OFR2 predicts that La2Ru5Si4 (Fmmm) has an electronic DOS in a window of about ±0.4 eV centered on the Fermi energy of 0.353 states/eV per atom.

r2SCAN meta-GGA gives the (10-10) surface of Mg3La3Au2In (P-62m) (19.6 Å film) an E_surf of 1.03 J m-2.

HSE06 hybrid DFT predicts that an In substitutional on Ga (InGa) in Ga2Te5 (I4/m) (1 out of 8) has a substitution energy E_sub of 0.05 eV.

r²SCAN+rVV10 gives a neutral Al antisite on the Ga site (AlGa) (site 2 of 2) in GaAlP2 (Pmm2) (48-atom cell, μ_i = μ_i(pure element)) an E_form of -0.42 eV.

HSE06 hybrid DFT gives AgHgSI(0 1 0) surface (P2_12_12_1) (11.3 Å thick film) an ionization potential of 6.53 eV.

r2SCAN meta-GGA predicts that Fe13SnGe2 (P4/mmm) has an electronic DOS in a window of about ±0.4 eV centered on the Fermi energy of 0.627 states/eV per atom, a spin polarisation near the Fermi level of -45.40 %, a maximum local spin moment of 2.814 μB and a mixing enthalpy with respect to Pm-3m Fe13Ge3 and Pm-3m Fe13Sn3 of 8.889 meV atom⁻¹.

DFT (PBEsol) gives Au2Cu3In(10-10) surface (P-62m) (17.0 Å thick film) a WF of 4.86 eV.

HSE06 hybrid DFT predicts that a neutral Ir antisite on the Pt site (IrPt) (site 2 of 2) in La8IrPt5 (I-4) (28-atom cell, μ_i = μ_i(pure element)) (remark: doubtful: it includes the strain energy of another functional's geometry) has an E_form of 0.73 eV.

DFT-LDA gives a neutral vacancy on the Si sublattice (VSi) in Ag2CdSiSeTe3 (Cm) (32-atom cell, μ_i = μ_i(pure element)) (remark: doubtful: it includes the strain energy of another functional's geometry) an E_form of 2.60 eV.

r2SCAN meta-GGA gives BaPdInGa(11-20) surface (R3m) (6.7 Å thick film) an E_surf of 0.67 J m-2.

r2SCAN meta-GGA gives a Ga substitutional on Cd (GaCd) in CdZnO2 (Pna2_1) (1 out of 8) a lattice parameter a of 5.871 Å, a length of lattice vector b of 6.810 Å, a c-axis lattice parameter of 5.449 Å, an average distance from the impurity site to the 4 nearest atoms of 1.885 Å and a relative change in mean atomic volume of -1.637 %.

DFT (PBEsol) predicts that Hf5NbRh4 (P4/mmm) has a formation enthalpy of -0.68 eV atom⁻¹.

r2SCAN meta-GGA predicts that BaCuGa3 (I4mm) has a lattice parameter a of 4.419 Å and a c-axis lattice parameter of 10.90 Å.

optPBE-vdW predicts that Cl substituting for F (6-fold site) in K2ZnF4 (I4/mmm) (1 in 20) (remark: doubtful: it includes the strain energy of another functional's geometry) has a substitution energy E_sub of 2.54 eV.

r²SCAN+D3(BJ)+SOC gives NaSr3Sb2H(1 0 0) surface (Immm) (11.8 Å thick film) a WF of 3.25 eV.

DFT (PBEsol) predicts that Pd8AuSn2(1 0 0) surface (C2/m) (13.3 Å thick film) has an electronic DOS in a window of about ±0.2 eV centered on the Fermi energy of 0.540 states/eV per atom.

PBEsol+DMFT predicts that a Co substitutional on Ru (CoRu) in NbRuNiAl (I-4m2) (1 out of 8) has a maximum PM-phase persistent d-shell moment of 0.381 μB and a maximum instantaneous local moment of a d shell of 1.708 μB.

HSE06 hybrid DFT gives SrMn2F6 (C2/m) (remark: not the ground state) a lattice parameter a of 10.83 Å, a length of lattice vector b of 4.090 Å, a c-axis lattice parameter of 7.511 Å, a volumetric mass density of 3.587 g/cm³, an average nearest-neighbor distance of 2.120 Å and a β (conventional cell) of 119.9 degrees.

MACE-MPA-0 (machine-learned potential) gives Pt3Te8 (R-3) a formation enthalpy of -0.29 eV atom⁻¹.

optB88-vdW predicts that a Ni substitutional on Li (NiLi) in ilmenite-type LiNbO3 (R-3) (1 out of 8) has a net μ_spin per cell of 1 μB and a maximum local spin moment of 1.082 μB.

DFT (PBEsol) gives N substituting for C (next to 2 Hf, 1 Mo and 3 Zr) in HfZr2MoC4 (P-1) (1 in 16) an electronic DOS in a window of about ±0.4 eV centered on the Fermi energy of 0.327 states/eV per atom.

DFT (PBEsol) gives Re substituting for Ta in GdTaO4 (P2/c) (1 in 4) a lattice parameter a of 5.132 Å, a length of lattice vector b of 5.475 Å, a c-axis lattice parameter of 5.321 Å, an average distance from the impurity site to the 6 nearest atoms of 1.989 Å and a relative change in mean atomic volume of -0.473 %.

r2SCAN meta-GGA gives PdAgTl2Cl6 (Fm-3m) an electronic DOS in a window of about ±0.4 eV centered on the Fermi energy of 0.253 states/eV per atom.

HSE06 hybrid DFT gives Sc4SbTe2S2 (C2/m) a calculated E_g of 0.00 eV.

DFT (PBEsol) predicts that BaSrGe2(0 1 0) surface (Pmc2_1) (18.8 Å thick film) has an electronic DOS in a window of about ±0.2 eV centered on the Fermi energy of 0.599 states/eV per atom.

DFT (PBEsol) predicts that the (11-20) surface of AuIn4Sb (R-3m) (9.2 Å film) (remark: doubtful) has an electronic DOS in a window of about ±0.2 eV centered on the Fermi energy of 0.393 states/eV per atom.

Experimentally, Cu2V2O7 (Fdd2) has a volume of 12.67 Å³/atom (diffraction). r²SCAN+D3(BJ) gives α-Cu2V2O7 (remark: not the ground state) an average volume per atom of 12.6 A^3/atom.

DFT (PBEsol) gives Rb4HClBr2 (P2/m) (remark: doubtful) a m_h* (harmonic average over directions) of 4.026 m_e.

r²SCAN+SOC predicts that Bi substituting for Te (site 2 of 3) in In4HgTe3 (P2/c) (1 in 12) (remark: doubtful: it includes the strain energy of another functional's geometry) has a substitution energy E_sub of 0.87 eV.

r2SCAN meta-GGA predicts that RuNiAl12 (Amm2) has an electronic DOS in a window of about ±0.4 eV centered on the Fermi energy of 0.373 states/eV per atom.

HSE06 hybrid DFT predicts that the (010) surface of Zn3S2Te (Imm2) (11.9 Å film) has an E_surf of 0.47 J m-2.

DFT (PBEsol) predicts that NiAl3(0 0 1) surface (Pnma) (12.0 Å thick film) has an electronic DOS in a window of about ±0.2 eV centered on the Fermi energy of 0.343 states/eV per atom.